MgNiN (space group P4/mmm) was studied in WC (remark: doubtful: the average over energy may be far from the value at the Fermi level itself, and can even change the other way), where its electronic density of states near the Fermi level (within about 0.2 eV) equals 0.650 states/eV per atom.

beta-NiMn was studied in GGA-PBEsol, where its electronic density of states near the Fermi level (within about 0.2 eV) equals 0.765 states/eV per atom, its avg. Fermi velocity v<sub>F</sub> equals 3.305 10⁵ m/s, its spin polarisation in the vicinity of the Fermi level equals -66.33 % and its maximum local spin moment equals 3.342 μB.

CaCu<sub>2</sub>Al (space group P6<sub>3</sub>/mmc) was studied in PBEsol+D3(BJ), where its electronic density of states near the Fermi level (within about 0.2 eV) equals 0.443 states/eV per atom.

Within optB86b-vdW, Ta<sub>2</sub>NiAs (space group P2<sub>1</sub>/m) is found to have an electronic density of states near the Fermi level (within about 0.2 eV) of 0.521 states/eV per atom.

BaRh3Sn2 (space group P6/mmm) was studied in r²SCAN, where its electronic density of states near the Fermi level (within about 0.2 eV) equals 0.334 states/eV per atom.

Within OFR2, CoPt3 (space group Pmmn) is found to have an electronic density of states near the Fermi level (within about 0.2 eV) of 1.273 states/eV per atom, a spin polarisation in the vicinity of the Fermi level of -40.41 % and a maximum local spin moment of 2.067 μB. Measurements on CoPt3 (Pm-3m) find an ordered moment of 1.64 μB (for Co, polarized neutron diffraction).

Pt<sub>2</sub>NiAg<sub>3</sub> (space group C2/m) was studied in HSE, where its electronic density of states near the Fermi level (within about 0.2 eV) equals 0.403 states/eV per atom.

Cu (space group Fm-3m) was studied in LDA, where its electronic density of states near the Fermi level (within about 0.2 eV) equals 0.287 states/eV per atom, its avg. Fermi velocity v<sub>F</sub> equals 11.18 10⁵ m/s, its VRH shear modulus G equals 63.09 GPa, its Young's modulus (Voigt–Reuss–Hill average) equals 170.1 GPa, its C11 equals 230.3 GPa and its C12 equals 165.5 GPa. In the lab, it shows a shear modulus of 44 GPa (fcc), a Young's modulus of 125 GPa (annealed), a C11 of 168.4 GPa (fcc) and a C12 of 121.4 GPa (A1, single crystal, 298 K, adiabatic).

Au<sub>5</sub>NiBi (space group P4/mmm) was studied in LDA, where its electronic density of states near the Fermi level (within about 0.2 eV) equals 0.508 states/eV per atom, its C11 equals 147.9 GPa, its C12 equals 134.8 GPa, its C13 equals 120.6 GPa, its C33 equals 189.3 GPa and its C44 equals 37.16 GPa.

MgTiAg<sub>4</sub> (space group Cmmm) was studied in LDA, where its electronic density of states near the Fermi level (within about 0.2 eV) equals 0.464 states/eV per atom.

Y<sub>3</sub>PSb<sub>2</sub> (space group P-3m1) (-0.75% equibiaxial strain in (0001)) was studied in AM05, where its electronic density of states near the Fermi level (within about 0.2 eV) equals 0.199 states/eV per atom, its elastic strain energy equals 1.071 meV per atom and its average in-plane normal stress (+ tensile, − compressive) equals -0.821 GPa.

Within LDA, Ni<sub>2</sub>CuAl<sub>4</sub> (space group R-3m) is found to have an electronic density of states near the Fermi level (within about 0.2 eV) of 0.472 states/eV per atom.

WIr<sub>5</sub> (space group Amm2) (-1.2% equibiaxial strain in (100)) was studied in OFR2, where its electronic density of states near the Fermi level (within about 0.2 eV) equals 0.803 states/eV per atom.

Within HISS+SOC, Ca2Pt2In (space group Immm) is found to have an electronic density of states near the Fermi level (within about 0.2 eV) of 0.344 states/eV per atom.

Within HSE, Sn2TiS3Te3 (space group P3m1) (on the lattice of Sn2ZrS3Te3) (remark: doubtful) is found to have an electronic density of states near the Fermi level (within about 0.2 eV) of 0.135 states/eV per atom.

Within LDA+U, cubic BaFeO<sub>3</sub> (uniaxially strained by +2.4% along [001]) is found to have an electronic density of states near the Fermi level (within about 0.2 eV) of 0.341 states/eV per atom, a spin polarisation in the vicinity of the Fermi level of 13.28 % and a maximum local spin moment of 3.785 μB.

Within GGA-PBEsol, Cu<sub>2</sub>HgSnSTe<sub>3</sub> (space group Cm) (uniaxially strained by +2% along [010]) is found to have an electronic density of states near the Fermi level (within about 0.2 eV) of 0.077 states/eV per atom, an elastic strain energy of 1.836 meV per atom and a longitudinal stress in uniaxial tension (+) or compression (−) of 1.136 GPa.

NbMoAl<sub>6</sub> (space group P4/mmm) (uniaxially strained by -3% along [001]) was studied in r²SCAN, where its electronic density of states near the Fermi level (within about 0.2 eV) equals 0.439 states/eV per atom, its elastic strain energy equals 10.71 meV per atom and its longitudinal stress in uniaxial tension (+) or compression (−) equals -7.688 GPa.

Mg<sub>2</sub>CoZn<sub>3</sub> (space group R-3m) (+1.2% shear deformation between [11-20] and [1-100]) was studied in r2SCAN+rVV10, where its electronic density of states near the Fermi level (within about 0.2 eV) equals 0.476 states/eV per atom, its elastic strain energy equals 0.399 meV per atom and its shear component of the stress tensor equals 0.713 GPa.

Within PBEsol+SOC, tetragonal uranium iron silicide (UFe4Si4) (space group I4/m) ((001)-plane biaxial strain: +1.2%) (remark: not the ground state) is found to have an electronic density of states near the Fermi level (within about 0.2 eV) of 1.269 states/eV per atom, a maximum local spin moment of 1.279 μB and a highest atom-resolved orbital moment m<sub>L</sub> in absolute value of 1.244 μB.

PdSn<sub>4</sub> (space group Ccce) was studied in GGA-PBEsol, where its electronic density of states near the Fermi level (within about 0.2 eV) equals 0.332 states/eV per atom.

Hf<sub>2</sub>MoSe<sub>4</sub>Te<sub>2</sub> (space group P-6m2) (lattice parameters set to W<sub>2</sub>MoSe<sub>4</sub>Te<sub>2</sub> values) was studied in vdW-DF-cx, where its electronic density of states near the Fermi level (within about 0.2 eV) equals 0.318 states/eV per atom.

Within v2-sregTM, Co<sub>7</sub>Al (space group Fm-3m) (+1.6% equibiaxial strain in (001)) is found to have an electronic density of states near the Fermi level (within about 0.2 eV) of 0.698 states/eV per atom, a spin polarisation in the vicinity of the Fermi level of -43.68 % and a maximum local spin moment of 1.679 μB.

Ta<sub>2</sub>SiSeTe (space group P3m1) was studied in rSCAN, where its electronic density of states near the Fermi level (within about 0.2 eV) equals 0.254 states/eV per atom.

Within LDA, FeB (space group Cmcm) (+1.5% uniaxial strain along [010]) is found to have an electronic density of states near the Fermi level (within about 0.2 eV) of 0.850 states/eV per atom, an avg. Fermi velocity v<sub>F</sub> of 2.405 10⁵ m/s, a spin polarisation in the vicinity of the Fermi level of -54.29 %, a maximum local spin moment of 1.146 μB, a MCA energy (positive for easy-axis anisotropy) of 0.024 meV per atom and a magnetocrystalline anisotropy energy density (positive for an easy axis) of 0.503 MJ/m³. Measurements on unstrained FeB (Pnma) find an ordered moment of 1.1 μB (for Fe, 4 K, magnetisation) and a magnetic anisotropy constant of 0.4 MJ/m³ (an effective constant for the orthorhombic crystal, at room temperature).

Ag<sub>3</sub>In (space group I4/mmm) was studied in BLYP, where its electronic density of states near the Fermi level (within about 0.2 eV) equals 0.314 states/eV per atom and its avg. Fermi velocity v<sub>F</sub> equals 11.88 10⁵ m/s.

Ta<sub>3</sub>CrAl<sub>2</sub>C<sub>2</sub> (space group P3m1) (+1% equibiaxial strain in (0001)) was studied in GGA-PBEsol, where its electronic density of states near the Fermi level (within about 0.2 eV) equals 0.425 states/eV per atom, its elastic strain energy equals 3.078 meV per atom and its average in-plane normal stress (+ tensile, − compressive) equals 3.540 GPa.

SnReS4 (space group C2/m) was studied in rVV10, where its electronic density of states near the Fermi level (within about 0.2 eV) equals 0.632 states/eV per atom, its spin polarisation in the vicinity of the Fermi level equals 43.90 % and its maximum local spin moment equals 0.726 μB.

Co<sub>3</sub>Cu (space group Pmmn) was studied in GGA-PBEsol, where its electronic density of states near the Fermi level (within about 0.2 eV) equals 0.984 states/eV per atom, its spin polarisation in the vicinity of the Fermi level equals -70.33 % and its maximum local spin moment equals 1.691 μB.

Within AM05, MgIrCuZn (space group Pmmm) is found to have an electronic density of states near the Fermi level (within about 0.2 eV) of 0.287 states/eV per atom and an avg. Fermi velocity v<sub>F</sub> of 6.772 10⁵ m/s.

TaCo (space group Pm-3m) (-3% biaxial strain in (001), no Poisson relaxation) was studied in r2SCAN+SOC (remark: not the ground state), where its electronic density of states near the Fermi level (within about 0.2 eV) equals 0.337 states/eV per atom, its maximum local spin moment equals 1.581 μB and its highest atom-resolved orbital moment m<sub>L</sub> in absolute value equals 0.085 μB.

Na<sub>2</sub>NiCuAs<sub>2</sub> (space group P-6m2) was studied in r²SCAN, where its electronic density of states near the Fermi level (within about 0.2 eV) equals 0.599 states/eV per atom.